Computed values

Calculations on NiAsO₄ in #109 with DFT-HSE06 (remark: without scattering by spins) yield a BTE-calculated a-axis lattice thermal conductivity κL at T = 300 K at the HSE06 level of 6.67 W/(m K), a κph,b (300 K, HSE06 BTE) of 6.67 W/(m K), a κL,c (300 K, BTE, HSE06) of 19.42 W/(m K), an average lattice thermal conductivity without isotope scattering at 300 K from the Boltzmann transport equation using HSE06 of 11.04 W/(m K) and a highest principal lattice thermal conductivity at 300 K from the Peierls–Boltzmann equation with the HSE06 hybrid functional of 19.42 W/(m K). Calculations on stannite-type GaZn₂CuSe₄ with DFT-HSE06 yield a BTE-calculated a-axis lattice thermal conductivity κL at T = 300 K at the HSE06 level of 8.12 W/(m K), a κph,b (300 K, HSE06 BTE) of 8.12 W/(m K), a κL,c (300 K, BTE, HSE06) of 9.26 W/(m K), a mean free path above which phonons carry half of the heat at 300 K (Boltzmann transport, HSE06) of 133.6 nm, an average lattice thermal conductivity without isotope scattering at 300 K from the Boltzmann transport equation using HSE06 of 8.63 W/(m K) and a 4-phonon scattering normalised by total scattering for heat-transporting modes at 300 K (phonon Boltzmann equation, HSE06 hybrid DFT) of 12.9 %. Calculations on LiAlSe2 in Pna21 with DFT-HSE06 yield a BTE-calculated a-axis lattice thermal conductivity κL at T = 300 K at the HSE06 level of 8.59 W/(m K), a κph,b (300 K, HSE06 BTE) of 8.09 W/(m K), a κL,c (300 K, BTE, HSE06) of 9.52 W/(m K), a mean free path above which phonons carry half of the heat at 300 K (Boltzmann transport, HSE06) of 157.0 nm, an average lattice thermal conductivity without isotope scattering at 300 K from the Boltzmann transport equation using HSE06 of 9.11 W/(m K) and a 4-phonon scattering normalised by total scattering for heat-transporting modes at 300 K (phonon Boltzmann equation, HSE06 hybrid DFT) of 11.9 %. Calculations on chalcopyrite cadmium silicon arsenide with DFT-HSE06 yield a BTE-calculated a-axis lattice thermal conductivity κL at T = 300 K at the HSE06 level of 8.77 W/(m K), a κph,b (300 K, HSE06 BTE) of 8.77 W/(m K), a κL,c (300 K, BTE, HSE06) of 7.87 W/(m K), a mean free path above which phonons carry half of the heat at 300 K (Boltzmann transport, HSE06) of 269.4 nm, an average lattice thermal conductivity without isotope scattering at 300 K from the Boltzmann transport equation using HSE06 of 8.60 W/(m K) and a 4-phonon scattering normalised by total scattering for heat-transporting modes at 300 K (phonon Boltzmann equation, HSE06 hybrid DFT) of 12.9 %. With DFT-HSE06, we obtain for chalcopyrite lithium indium diselenide a BTE-calculated a-axis lattice thermal conductivity κL at T = 300 K at the HSE06 level of 6.52 W/(m K), a κph,b (300 K, HSE06 BTE) of 6.52 W/(m K), a κL,c (300 K, BTE, HSE06) of 9.15 W/(m K), a mean free path above which phonons carry half of the heat at 300 K (Boltzmann transport, HSE06) of 107.3 nm, an average lattice thermal conductivity without isotope scattering at 300 K from the Boltzmann transport equation using HSE06 of 7.58 W/(m K) and a 4-phonon scattering normalised by total scattering for heat-transporting modes at 300 K (phonon Boltzmann equation, HSE06 hybrid DFT) of 17.4 %. In the lab, LiInSe2 (Pna21) shows a thermal conductivity of 4.9 W/(m K) (295 K). With DFT-HSE06, we obtain for IrSr₃O₆ in #14 (remark: without scattering by spins) a BTE-calculated a-axis lattice thermal conductivity κL at T = 300 K at the HSE06 level of 1.94 W/(m K), a κph,b (300 K, HSE06 BTE) of 1.79 W/(m K), a κL,c (300 K, BTE, HSE06) of 2.07 W/(m K), an average lattice thermal conductivity without isotope scattering at 300 K from the Boltzmann transport equation using HSE06 of 1.95 W/(m K) and a highest principal lattice thermal conductivity at 300 K from the Peierls–Boltzmann equation with the HSE06 hybrid functional of 2.13 W/(m K). Calculations on PaLuSr₂O₆ in #14 with DFT-HSE06 yield a BTE-calculated a-axis lattice thermal conductivity κL at T = 300 K at the HSE06 level of 3.63 W/(m K), a κph,b (300 K, HSE06 BTE) of 3.32 W/(m K), a κL,c (300 K, BTE, HSE06) of 3.51 W/(m K), a mean free path above which phonons carry half of the heat at 300 K (Boltzmann transport, HSE06) of 40.7 nm, an average lattice thermal conductivity without isotope scattering at 300 K from the Boltzmann transport equation using HSE06 of 3.49 W/(m K) and a 4-phonon scattering normalised by total scattering for heat-transporting modes at 300 K (phonon Boltzmann equation, HSE06 hybrid DFT) of 10.8 %. Calculations on cubic pyrochlore calcium pyrotantalate with DFT-HSE06 yield a BTE-calculated a-axis lattice thermal conductivity κL at T = 300 K at the HSE06 level of 3.20 W/(m K), a κph,b (300 K, HSE06 BTE) of 3.20 W/(m K), a κL,c (300 K, BTE, HSE06) of 3.20 W/(m K), a mean free path above which phonons carry half of the heat at 300 K (Boltzmann transport, HSE06) of 12.4 nm, an average lattice thermal conductivity without isotope scattering at 300 K from the Boltzmann transport equation using HSE06 of 3.21 W/(m K) and a 4-phonon scattering normalised by total scattering for heat-transporting modes at 300 K (phonon Boltzmann equation, HSE06 hybrid DFT) of 18.4 %. Calculations on Cd₄OSe₃ in #215 with DFT-HSE06 yield a BTE-calculated a-axis lattice thermal conductivity κL at T = 300 K at the HSE06 level of 3.33 W/(m K), a κph,b (300 K, HSE06 BTE) of 3.33 W/(m K), a κL,c (300 K, BTE, HSE06) of 3.33 W/(m K), a mean free path above which phonons carry half of the heat at 300 K (Boltzmann transport, HSE06) of 58.9 nm, an average lattice thermal conductivity without isotope scattering at 300 K from the Boltzmann transport equation using HSE06 of 3.37 W/(m K) and a 4-phonon scattering normalised by total scattering for heat-transporting modes at 300 K (phonon Boltzmann equation, HSE06 hybrid DFT) of 20.9 %. Calculations on MnGa₂Se₄ (manganese gallium selenide) in #121 with DFT-HSE06 (remark: without scattering by spins) yield a BTE-calculated a-axis lattice thermal conductivity κL at T = 300 K at the HSE06 level of 10.40 W/(m K), a κph,b (300 K, HSE06 BTE) of 10.40 W/(m K), a κL,c (300 K, BTE, HSE06) of 5.91 W/(m K), an average lattice thermal conductivity without isotope scattering at 300 K from the Boltzmann transport equation using HSE06 of 9.10 W/(m K) and a highest principal lattice thermal conductivity at 300 K from the Peierls–Boltzmann equation with the HSE06 hybrid functional of 10.40 W/(m K). Calculations on Ga₂MgGeN₄ in #121 with DFT-HSE06 yield a BTE-calculated a-axis lattice thermal conductivity κL at T = 300 K at the HSE06 level of 90.87 W/(m K), a κph,b (300 K, HSE06 BTE) of 90.87 W/(m K), a κL,c (300 K, BTE, HSE06) of 91.94 W/(m K), a mean free path above which phonons carry half of the heat at 300 K (Boltzmann transport, HSE06) of 315.8 nm, an average lattice thermal conductivity without isotope scattering at 300 K from the Boltzmann transport equation using HSE06 of 99.18 W/(m K) and a 4-phonon scattering normalised by total scattering for heat-transporting modes at 300 K (phonon Boltzmann equation, HSE06 hybrid DFT) of 2.2 %. With DFT-HSE06, we obtain for CrScTeO₆ in #163 (remark: without scattering by spins) a BTE-calculated a-axis lattice thermal conductivity κL at T = 300 K at the HSE06 level of 15.21 W/(m K), a κph,b (300 K, HSE06 BTE) of 15.21 W/(m K), a κL,c (300 K, BTE, HSE06) of 10.55 W/(m K), an average lattice thermal conductivity without isotope scattering at 300 K from the Boltzmann transport equation using HSE06 of 13.90 W/(m K) and a highest principal lattice thermal conductivity at 300 K from the Peierls–Boltzmann equation with the HSE06 hybrid functional of 15.21 W/(m K). Calculations on V₃Ca₅O₁₃ in #176 with DFT-HSE06 (remark: without scattering by spins) yield a BTE-calculated a-axis lattice thermal conductivity κL at T = 300 K at the HSE06 level of 1.85 W/(m K), a κph,b (300 K, HSE06 BTE) of 1.85 W/(m K), a κL,c (300 K, BTE, HSE06) of 2.18 W/(m K), an average lattice thermal conductivity without isotope scattering at 300 K from the Boltzmann transport equation using HSE06 of 1.98 W/(m K) and a highest principal lattice thermal conductivity at 300 K from the Peierls–Boltzmann equation with the HSE06 hybrid functional of 2.18 W/(m K). With DFT-HSE06, we obtain for Ba2Zr7O16 in R-3 a BTE-calculated a-axis lattice thermal conductivity κL at T = 300 K at the HSE06 level of 4.34 W/(m K), a κph,b (300 K, HSE06 BTE) of 4.34 W/(m K), a κL,c (300 K, BTE, HSE06) of 5.69 W/(m K), a mean free path above which phonons carry half of the heat at 300 K (Boltzmann transport, HSE06) of 33.8 nm, an average lattice thermal conductivity without isotope scattering at 300 K from the Boltzmann transport equation using HSE06 of 4.80 W/(m K) and a 4-phonon scattering normalised by total scattering for heat-transporting modes at 300 K (phonon Boltzmann equation, HSE06 hybrid DFT) of 3.9 %. Calculations on Ca₃BN₃ in #123 with DFT-HSE06 yield a BTE-calculated a-axis lattice thermal conductivity κL at T = 300 K at the HSE06 level of 11.88 W/(m K), a κph,b (300 K, HSE06 BTE) of 11.88 W/(m K), a κL,c (300 K, BTE, HSE06) of 4.16 W/(m K), a mean free path above which phonons carry half of the heat at 300 K (Boltzmann transport, HSE06) of 16.4 nm, an average lattice thermal conductivity without isotope scattering at 300 K from the Boltzmann transport equation using HSE06 of 9.50 W/(m K) and a 4-phonon scattering normalised by total scattering for heat-transporting modes at 300 K (phonon Boltzmann equation, HSE06 hybrid DFT) of 17.9 %. Calculations on Cd₂Si₂AsP₃ in #5 with DFT-HSE06 yield a BTE-calculated a-axis lattice thermal conductivity κL at T = 300 K at the HSE06 level of 10.58 W/(m K), a κph,b (300 K, HSE06 BTE) of 10.69 W/(m K), a κL,c (300 K, BTE, HSE06) of 11.24 W/(m K), a mean free path above which phonons carry half of the heat at 300 K (Boltzmann transport, HSE06) of 385.2 nm, an average lattice thermal conductivity without isotope scattering at 300 K from the Boltzmann transport equation using HSE06 of 10.97 W/(m K) and a 4-phonon scattering normalised by total scattering for heat-transporting modes at 300 K (phonon Boltzmann equation, HSE06 hybrid DFT) of 9.0 %.